BEEF-vdW predicts that C10H12Br2CuN4O2 (P-1) (remark: doubtful: it relaxed to a cell whose proportions differ from the given one's by over 8%) has a maximum site-projected spin moment of 0.461 μ_B.

r²SCAN gives Mn6Cd4TeS3Se6 (Pm) (spins alternating (010) planes) a maximum site-projected spin moment of 4.368 μ_B and an E − EFM (FM-initialized reference) of -92.99 meV per Mn atom.

HSE gives FeBaSbO6 (P312) (spins alternating (0001) planes) a maximum site-projected spin moment of 2.866 μ_B.

HSE gives MnCuO2 (P-1) (+2% uniaxial strain along [100], other dimensions held) a maximum site-projected spin moment of 3.786 μ_B and a uniaxial stress σ (positive in tension) of 5.597 GPa. Experiment gives unstrained MnCuO2 (triclinic low-temperature crednerite (C-1 setting), P-1) an ordered moment of 3.03 μB (for Mn, 4 K, neutron powder diffraction).

r2SCAN+rVV10 gives MoCdF6 (R-3) (-1.6% biaxial strain in the (0001) plane) a maximum site-projected spin moment of 1.276 μ_B, a ΔE vs. the undeformed cell of 0.850 meV per atom and an average in-plane stress (tensile positive) of -0.662 GPa.

r²SCAN gives MnGa2Se4 (I-4) (+1% uniaxial strain along [001], other dimensions held) a maximum site-projected spin moment of 4.387 μ_B, a median energy of optical transitions of 5.399 eV, a ΔE vs. the undeformed cell of 0.459 meV per atom and a uniaxial stress σ (positive in tension) of 0.579 GPa. When unstrained MnGa2Se4 (I-4) is measured, the ordered moment is 4.8 μB (for Mn, neutron powder diffraction at 4.2 and 3 K).

GGA-PBEsol gives Mo2CuZnO8 (P-1) (at 4 GPa) a maximum site-projected spin moment of 0.556 μ_B.

BEEF-vdW predicts that MnMg4Se4Te (I-4) has a maximum site-projected spin moment of 4.267 μ_B.

r²SCAN predicts that AlVF5 (Immm) has a maximum site-projected spin moment of 2.717 μ_B.

r2SCAN+rVV10 gives CrBO4 (I-4) a maximum site-projected spin moment of 1.054 μ_B.

GGA-PBEsol gives PtMn5 (Cmmm) (+3.38% shear strain between [001] and [100]) (remark: doubtful: the result may have an error that comes from the set-up or the analysis) a maximum site-projected spin moment of 2.517 μ_B.

GGA-PBEsol predicts that VMnCoS4 (Cm) (spins parallel) has a maximum site-projected spin moment of 1.175 μ_B, a density of electronic states g(E) within roughly 0.4 eV on either side of the Fermi level of 0.576 states/eV per atom and a spin polarisation near the Fermi level of -10.04 %.